yttrium orthotantalate [C2/m, #12], Hf substitutional on Ta ($\mathrm{Hf_{Ta}}$), 25% Hf by DFT (PBE) → a 13.63 Å, b 4.036 Å, unit cell dimension c 7.167 Å, avg. dopant–NN distance (6 neighbors) 2.089 Å, atomic volume change ΔΩ/Ω$_{0}$ 1.476 %
copper chromium disulfide [R3m, #160] by DFT (PBEsol) → a 3.461 Å, unit cell dimension c 18.12 Å; vs observed: a = 3.473, c = 18.616 Å (4 K, diffraction)
Hf$_{3}$S$_{5}$Se [P3m1, #156], Sc substitutional on Hf ($\mathrm{Sc_{Hf}}$) (site 3 of 3), 1 in 12 by r2SCAN+D3(BJ) → a 3.631 Å, unit cell dimension c 17.85 Å, avg. dopant–NN distance (6 neighbors) 2.620 Å, atomic volume change ΔΩ/Ω$_{0}$ -0.087 %
argentic oxide [P4$_{2}$/mmc, #131], under -0.8% of biaxial strain in the (001) plane by DFT (PBEsol) → a 3.201 Å, unit cell dimension c 5.524 Å
LiCoMnO4 [Imma], V substituting for Mn, 1 in 4 by DFT (PBE) → a 5.779 Å, b 5.777 Å, unit cell dimension c 7.970 Å, avg. dopant–NN distance (6 neighbors) 1.942 Å, atomic volume change ΔΩ/Ω$_{0}$ 0.323 %
Pb$_{2}$SnSe$_{3}$ [P2/m, #10] by DFT (PBEsol) → a 6.037 Å, b 6.068 Å, unit cell dimension c 9.553 Å
GaAl2NAs2 [Imm2] by DFT (PBE) → a 3.792 Å, b 11.35 Å, unit cell dimension c 5.219 Å, calculated density 4.250 g/cm³, average nearest-neighbor distance 2.121 Å, separation of the closest pair of atoms 1.889 Å
InGa$_{3}$Te$_{2}$Se$_{2}$ [P3m1, #156] by r2SCAN+D3(BJ) → a 3.987 Å, unit cell dimension c 16.66 Å